Calculated properties

At the PET-MAD-S 1.6 (machine-learned potential) level, HfTi2Ga (space group Pmmm) shows a cell volume per atom of 18 Å3/atom. At the vdW-DF-C09 level, Au3Si (space group Pm-3m) shows a cell volume per atom of 17 Å3/atom. According to PET-OMAD-S (machine-learned potential), ZrNi2P2 (space group P-3m1) has a cell volume per atom of 14 Å3/atom. According to SevenNet-l3i5 (machine-learned potential), Cd4Zn3S6Se (space group R3m) (+1% biaxial strain in the (0001) plane) has a cell volume per atom of 24 Å3/atom. According to PET-OMat-S (machine-learned potential), silver plumbite (space group C2/c) (under biaxial strain of +1.2% in the (010) plane) has a cell volume per atom of 19 Å3/atom. Measurements on unstrained Ag2PbO2 (C2/c) find a volume of 17.30 Å³/atom (diffraction). At the DFT-PBEsol level, RbNa2SbO4 (space group I-42m) shows a cell volume per atom of 17 Å3/atom. According to DFT (r2SCAN), ordered Ga0.2Al0.8P0.2Sb0.8 (space group R3m) (under biaxial strain of +1% in the (0001) plane) has a cell volume per atom of 28 Å3/atom. According to BEEF-vdW, LiTiPdIn (space group F-43m) has a cell volume per atom of 16 Å3/atom. At the DFT (r2SCAN) level, ScCu4Sn (space group F-43m) shows a cell volume per atom of 15 Å3/atom. At the DFT-PBEsol level, GaAl3PN3 (space group Pm) shows a cell volume per atom of 13 Å3/atom. At the vdW-DF-cx level, KTlPdCl3Br (space group Pm) shows a cell volume per atom of 30 Å3/atom. At the hybrid DFT (HSE06) level, Al4N3P (space group P3m1) (pressurized to 9 GPa) shows a cell volume per atom of 12 Å3/atom.